DFT results

crystal	space group	case	method	remark	result	experimental value
PbZrO3	R-3	-	HSE06 hybrid DFT	doubtful: it relaxed to a cell whose proportions differ from the given one's by over 8%	calculated smallest direct gap 4.894 eV; hole mass (harmonic mean over directions) 0.676 m_e	-
GaAl7P2As6	Pm	+1% biaxial strain in the (100) plane	TASK	-	calculated smallest direct gap 2.288 eV	-
Na2SeO4 (disodium selenate)	Cmcm	+0.75% uniaxial strain along [010]	DFT-LDA	-	calculated smallest direct gap 3.380 eV	-
Hg3Zn2S5	I-4m2	-0.5% uniaxial strain along [001]	r2SCAN meta-GGA	-	calculated smallest direct gap 0.629 eV	-
Lu2YAlO6	R-3	-	DFT (PBEsol)	-	calculated smallest direct gap 4.011 eV	-
K2ZnCl4 (dipotassium tetrachlorozincate)	C2/m	-	DD-RSH-CAM	-	calculated smallest direct gap 7.549 eV	-
MgZnSSe	Pm	-0.8% biaxial strain in the (001) plane	GW (G0W0 from r2SCAN)	-	calculated smallest direct gap 3.639 eV	-
ZnN4H8Cl2	C2/m	-	HSE06 hybrid DFT	-	calculated smallest direct gap 6.433 eV; median energy of the optical transitions 11.88 eV	-
C6H8N2O2	P2_1/c	+1% biaxial strain in the (010) plane	rVV10	-	calculated smallest direct gap 2.204 eV	-
PbHfO3 (lead hafnium oxide)	Ima2	-	mTASK	-	calculated smallest direct gap 3.865 eV	PbHfO3 (perovskite, Pbam): band gap 3.4 eV (optical measurement)
Pb5S2Se2Te	C2/m	-	HSE06 hybrid DFT	-	calculated smallest direct gap 0.794 eV	-
CuHgAlSe3	Cm	-	r2SCAN meta-GGA	-	calculated smallest direct gap 0.194 eV	-
Ti2HfS4Se2	Cm	-	HSE06+D3(BJ)	-	calculated smallest direct gap 0.919 eV	-
HgInN3O6	R3	-	PBE0	-	calculated smallest direct gap 3.722 eV	-
Mg3Nb2Se8	C2/m	-	SCAN0	-	calculated smallest direct gap 3.093 eV	-
Mg6Te5Se	C2/m	-3.6% uniaxial strain along [010]	LAK	-	calculated smallest direct gap 1.255 eV	-